Simulation summary

CaLa<sub>2</sub>HfO<sub>6</sub> [P2<sub>1</sub>/c, #14] was studied in HSE06, where its minimum nearest-neighbour distance equals 2.071 Å.
Within PBEsol, a Se dopant on a P site (Se<sub>P</sub>) (site 4 of 6) in AlB<sub>2</sub>P<sub>3</sub> [P3m1, #156] (1 of 18 replaced) is found to have a mean density of states in a window of roughly ±0.4 eV centred on E<sub>F</sub> of 0.197 states/eV per atom.
Within r²SCAN, an Au dopant on a Cu site (Au<sub>Cu</sub>) in TiAgCu<sub>4</sub> [F-43m, #216] (1 of 16 replaced) is found to have a substitution energy E<sub>sub</sub> of 0.02 eV.
Within PBEsol, chalcopyrite CdGeAs2 [I-42d] is found to have a calculated energy of the lowest unoccupied state relative to the highest occupied state of 0.019 eV and a calculated largest eigenvalue gap in the neighborhood of the Fermi level of 0.251 eV. Experimentally, CdGeAs2 (I-42d) has a band gap of 0.57 eV.
Within HISS, a (010) slab of Y<sub>7</sub>Pd<sub>2</sub>S<sub>2</sub> [Imm2, #44] (7.4 Å thick film) is found to have a calculated band gap of 0.00 eV.
Within PBEsol, a (110) slab of gallium orthoarsenate [C222<sub>1</sub>, #20] (5.0 Å thick film) is found to have an ionization energy of 8.41 eV.
Within r²SCAN, a (11-20) slab of FeCo<sub>2</sub>Ni<sub>2</sub> [R3m, #160] (7.4 Å thick film) is found to have a magnetic moment of 1.66 μB per atom.
Rb2Mg2BiAs [Imma] was studied in optB88-vdW (remark: doubtful: it includes the strain energy of another functional's geometry), where its E<sub>f</sub> equals -0.70 eV atom⁻¹.